Task: estimate the PBE0 result for In3SbAs2 in P3m1, trigonal (remark: doubtful: differences from other cells or methods may come from unequal k-meshes, smearings or other settings).
Answer: calculated smallest direct gap 0.640 eV

Q: What does GFN1-xTB (tight binding) give for C in Fd-3m, cubic ((001) plane strained biaxially by -1.5%)?
A: The calculated smallest direct gap is 5.869 eV.
In experiments on unstrained C (diamond, Fd-3m), the smallest direct gap is 7.3 eV (298 K).

Task: estimate the DFT-LDA result for Ca3NAs in Pnma, orthorhombic.
Answer: calculated smallest direct gap 0.793 eV

Task: estimate the r2SCAN meta-GGA result for α-GeTe in R3m, rhombohedral ((0001) plane strained biaxially by -2%) (remark: doubtful: the gap is so narrow that the bands may be crossed or inverted).
Answer: calculated smallest direct gap 0.368 eV

Q: What does HSE06 hybrid DFT give for ordered Hf0.25Zr0.5Ti0.25O2 in I-4, tetragonal?
A: The calculated smallest direct gap is 5.185 eV.

Q: What does SCAN give for Cs4PbSnSe6 in Cm (+1% biaxial strain in the (001) plane)?
A: The calculated smallest direct gap is 1.299 eV.

Q: What does GW (G0W0 from PBE) give for In3GaSe3S in P3m1?
A: The calculated smallest direct gap is 1.268 eV.

Task: estimate the DFT (PBEsol) result for GaInO3 in R-3, rhombohedral (-0.5% uniaxial deformation along [1-100]).
Answer: calculated smallest direct gap 1.841 eV
Measurements on unstrained GaInO3 (β-Ga2O3 type, C2/m) find a band gap of 3.3 eV (approximate).

Task: estimate the HSE06@PBE result for WMoTe4 in P-6m2 (-2.4% biaxial strain in the (0001) plane, other dimensions held).
Answer: calculated smallest direct gap 1.541 eV

Q: What does HSE06@PBE give for ZnSiO3 in Ibam, orthorhombic (+2.4% uniaxial deformation along [001])?
A: The calculated smallest direct gap is 5.369 eV.

Task: estimate the DFT-LDA result for laffittite (HgAgAsS3) (-4.5% (001) biaxial strain, out-of-plane dimension fixed).
Answer: calculated smallest direct gap 1.113 eV
Experimentally, unstrained HgAgAsS3 (Cc) has an optical gap of 1.9 eV (at an unstated temperature).

Task: estimate the HSE06 hybrid DFT result for AlGa2Sc3N6 in P3m1, trigonal ((0001) plane strained biaxially by +3%).
Answer: calculated smallest direct gap 3.275 eV

Q: What does HSE06@PBE give for 14H-SiC?
A: The calculated smallest direct gap is 3.988 eV.
As measured, SiC (cubic, F-43m) has a smallest direct gap of 6.0 eV (300 K).

Task: estimate the HSE06@PBE result for CdSrF4 in P4/mmm, tetragonal.
Answer: calculated smallest direct gap 6.356 eV

Q: What does SCAN give for zincblende AlN?
A: The calculated smallest direct gap is 4.904 eV.
Experimentally, AlN (F-43m) has a smallest direct gap of 5.93 eV (film, spectroscopic ellipsometry).

Q: What does DFT-LDA give for a free-standing 2D crystal of GaSe (+1.5% uniaxial strain along the shortest lattice vector, other dimensions fixed)?
A: The calculated smallest direct gap is 2.037 eV.

Task: estimate the HSE06@PBE result for SnZrBa2O6 in Fm-3m, cubic (at the lattice parameters of Sr2ZrSnO6).
Answer: calculated smallest direct gap 6.558 eV
In the lab, unstrained BaZr0.5Sn0.5O3 (alloy, Pm-3m) shows a band gap of 4.2 eV (UV-vis diffuse reflectance at room temperature).

Task: estimate the SCAN result for Al2Ga4P3As3 in Pm, monoclinic.
Answer: calculated smallest direct gap 1.530 eV

Task: estimate the PBE+D3(BJ) result for ordered AlSe0.75S0.25 in P3m1, trigonal.
Answer: calculated smallest direct gap 2.228 eV

Task: estimate the HSEsol result for cubic perovskite SnPbO3.
Answer: calculated smallest direct gap 3.637 eV
As measured, SnPbO3 (Fd-3m) has a band gap of 2.8 eV (powder, UV-vis diffuse reflectance).

Q: What does HSE06@PBE give for Cd3HgZn2Te6 in P3m1 (at 1.5 GPa)?
A: The calculated smallest direct gap is 1.079 eV.

Q: What does HSE06@PBE give for vacancy-ordered double perovskite Rb2SnBr6 in Fm-3m (at 2 GPa)?
A: The calculated smallest direct gap is 1.911 eV.

Task: estimate the optB88-vdW result for defect chalcopyrite Ga2CdTe4 in I-4, tetragonal.
Answer: calculated smallest direct gap 0.949 eV

Task: estimate the r2SCAN meta-GGA result for Cu2ZnSnSe4 in I-42m (at 8 GPa).
Answer: calculated smallest direct gap 0.185 eV
In experiments on Cu2ZnSnSe4 (tetragonal (kesterite or stannite), I-4) at ambient pressure, the band gap is 0.95 eV (300 K, spectroscopic ellipsometry).